MoB3 in R-3m, rhombohedral by PET-OMAD-S (machine-learned potential) -> elastic constant C44 220.9 GPa, Poisson's ratio (Hill average) 0.188, longitudinal speed of sound in a polycrystal 9.486 km/s, transverse speed of sound in a polycrystal 5.880 km/s, elastic Debye temperature 925.5 K
Mg2CuIn in Cmmm, orthorhombic by PET-OMat-S (machine-learned potential) (remark: without LO-TO splitting) -> highest zone-center phonon 305 cm-1
Ta2Nb2AsN3 in Pmm2, orthorhombic, -0.8% equibiaxial strain in (001) by DFT (r2SCAN) -> lowest optical phonon at the zone centre (negative if imaginary) 82.48 cm⁻¹
HfTiCN in Pmn21, orthorhombic by DFT-PBEsol -> formation energy -1.04 eV/atom
MgCdO2 in R3m by r2SCAN+D3(BJ) (remark: doubtful) -> mean electronic relative permittivity 3.983, long-wavelength refractive index (mean over directions) 1.996
Mg2Sc2Rh3 in R-3m, rhombohedral by DFT (r2SCAN) -> volume 17.8 Å³/atom
BeZn3S2TeSe in Amm2, orthorhombic by DFT (r2SCAN) -> volume 21.0 Å³/atom
TiMoSi3C5 in P3m1, trigonal by WC (remark: doubtful: it includes the strain energy of another functional's geometry) -> formation energy 0.03 eV/atom
CaCo3B2 in P6/mmm by DFT (r2SCAN) -> computed band gap 0.00 eV
ScTaAu8 in P4/m, tetragonal by hybrid DFT (HSE06) -> transverse speed of sound in a polycrystal 1.625 km/s, elastic Debye temperature 210.4 K
MgSc2SnO6 in R3, at 12 GPa by DFT (r2SCAN) -> change in volume -6.025 %
LiAlO2 in I-42d, tetragonal by DFT (r2SCAN) -> computed band gap 5.91 eV
rhombohedral Bi2Te3 by PET-MAD-S 1.6+D3(BJ) (machine-learned potential) -> volume 35.0 Å³/atom [observed: volume 33.95 Å³/atom (diffraction)]
NaZr2BiTe2 in R-3m, rhombohedral, external pressure of 3 GPa by DFT-PBEsol -> volume 25.8 Å³/atom
CdMg3SeTe3 in R3m, rhombohedral, external pressure of 2 GPa by revPBE0 -> volume 31.5 Å³/atom
TaNiSi4 in R-3m, rhombohedral by PET-OMat-S (machine-learned potential) -> formation energy -0.21 eV/atom
PtNi in R-3m, rhombohedral, +1% equibiaxial strain in (11-20) by optB86b-vdW -> magnetic moment 0.48 μB/atom [observed: unstrained PtNi (disordered, Fm-3m): saturation moment per atom 0.25 μB (disordered, vibrating sample magnetometer)]
La2NiZnC in P4/mmm by DFT (LDA) -> density of states within about 0.4 eV of the Fermi level 0.784 states/eV per atom
GaSe in Pnnm, orthorhombic by DFT (r2SCAN) -> lowest optical phonon at the zone centre (negative if imaginary) 53.08 cm⁻¹, mean lattice thermal conductivity at 300 K 6.510 W/(m K), mean lattice thermal conductivity at 300 K with a single isotope of each element 6.633 W/(m K) [observed: GaSe (P-6m2): thermal conductivity 16.2 W/(m K) (single crystal, in the basal plane, 300 K, read from curves of Guseinov & Rasulov 1966)]
PdAg7 in Fm-3m, cubic by TPSS -> density of states within about 0.2 eV of the Fermi level 0.243 states/eV per atom
CsLi2LaI6 in R3, rhombohedral by DFT-PBEsol -> formation energy -1.56 eV/atom
TiAu3 in I4/mmm, tetragonal by rMS-RPBEl -> computed band gap 0.00 eV
BiInSb2Te6 in Imm2, orthorhombic by DFT (r2SCAN) (remark: without LO-TO splitting) -> highest zone-center phonon 137 cm-1
Ta2Ru in P4/mmm, tetragonal by hybrid DFT (HSE06) (remark: doubtful: it includes the strain energy of another functional's geometry) -> energy relative to the I4/mmm structure 21.36 meV/atom
Ag2WTe4 in I-42m, tetragonal by BEEF-vdW -> formation energy 0.03 eV/atom
CsBrF2 in Pnnm, orthorhombic by DFT (r2SCAN) (remark: doubtful) -> electron effective mass 2.47 m_e
CrSiTe3 in R-3, rhombohedral, +2.4% [1-100] uniaxial strain, lateral dimensions fixed by rVV10 -> lowest optical phonon at the zone centre (negative if imaginary) 73.66 cm⁻¹
PbCd3S4 in Cm, monoclinic, +3% equibiaxial strain in (100) by hybrid DFT (HSE06) -> volume 27.8 Å³/atom
LiAuF4 in I4/mcm, tetragonal by DFT (LDA) -> volume 11.3 Å³/atom [observed: LiAuF4 (C2/c): volume 12.22 Å³/atom (diffraction)]
InAl2BN4 in P-42m, tetragonal, +1.2% [001] uniaxial strain by DFT-PBEsol -> energy relative to the unstrained cell 0.929 meV/atom, uniaxial stress, positive in tension 2.554 GPa
Cr3N2 in R-3m, rhombohedral, -0.8% [1-100] uniaxial strain by DFT (r2SCAN) -> lattice constant c 21.52 Å, density 7.037 g/cm³, mean distance to the nearest neighbour 1.963 Å, shortest distance from N to its first shell of neighbours 1.950 Å, longest distance from N to its first shell of neighbours 2.022 Å, mean transverse strain 0.178 %
CuGa2AsS2 in I-4m2, tetragonal by PBEsol+D3(BJ) -> formation energy -0.50 eV/atom